First-principles data

With DFT (LDA), we obtain for sodium barium tin oxide (Na2BaSnO4) (I-42m, no. 121) (remark: doubtful: it includes the strain energy of another functional's geometry) a formation energy per atom of -2.2 eV/atom.
Calculations on Mo2TiS3Se3 (R3, no. 146) (using the Zr2TiS3Se3 cell parameters) with rVV10 yield a wavenumber of the lowest-lying optical phonon at the Brillouin zone centre (negative if imaginary) of -68.24 cm^-1.
Calculations on magnesium cadmium germanide (Mg3CdGe8) (R-3m, no. 166) with DFT (r2SCAN) yield a V/N of 21 Å3/atom.
Calculations on AuCu5Ga2 intermetallic (I4/mmm, no. 139) with hybrid DFT (HSE06) (remark: doubtful: it includes the strain energy of another functional's geometry) yield a formation energy per atom of -0.1 eV/atom.
Calculations on bismuth selenobromide (BiSeBr) (P2_1/m, no. 11) (applied [010]–[100] shear of +1.12%) with HSE06+D3 yield a calculated lowest direct band-gap energy E_dir of 2.339 eV, an E(ε) − E(0) of 0.055 meV/atom and a shear stress of 0.046 GPa. In experiments on BiSeBr (Pnma), the smallest direct gap is 1.54 eV (film, room-temperature photoluminescence peak).
Calculations on In5PAsSb3 (Imm2, no. 44) (at p = 1 GPa) with DFT (r2SCAN) yield a V/N of 31 Å3/atom.
Calculations on Ge5S3Se2 (R-3m, no. 166) with DFT-PBEsol yield a mass density of 5.129 g/cm^3, an average distance from each atom to its closest neighbor of 2.706 Å, a unit-cell parameter a of 3.839 Å, a c of 46.97 Å and an average of the 6 shortest interatomic distances from the Ge site of 2.714 Å.
With DFT (r2SCAN), we obtain for TiPdGe (P-62m) (-1% uniaxial strain along [11-20]) (remark: without LO-TO splitting) a highest-frequency Γ mode without LO–TO splitting of 263 cm^-1.
With DFT (r2SCAN), we obtain for lead cadmium tin selenide (PbCdSn2Se4) (Pmmm, no. 47) a wavenumber of the lowest-lying optical phonon at the Brillouin zone centre (negative if imaginary) of -50.22 cm^-1.
Calculations on tungsten silicide (WSi) (P2_13, no. 198) with DFT (LDA) yield a density of states within about 0.2 eV of the Fermi energy of 0.574 states/eV per atom.
With hybrid DFT (HSE06), we obtain for niobium carbide (Nb3C2) (R-3c, no. 167) a calculated E_gap of 0.0 eV.
Calculations on Na4Br3Cl (Pm-3m, no. 221) with SCAN (remark: doubtful: it includes the strain energy of another functional's geometry) yield a formation energy per atom of -1.9 eV/atom.
Calculations on Au2N2C2SO (Pm, no. 6) (+1% equibiaxial strain in (001)) with rVV10 (remark: without LO-TO splitting) yield a highest-frequency Γ mode without LO–TO splitting of 2162 cm^-1.
With GAM, we obtain for KNaAg2C4N4 (P2/m) a static dielectric constant of 4.
With rev-vdW-DF2, we obtain for Hf3SSe5 (P3m1, no. 156) an electron effective mass of 0.51 m₀.
Calculations on hafnium zirconium vanadium germanide (HfZr3V4Ge4) (I4mm, no. 107) with HSE12 yield a V/N of 17 Å3/atom.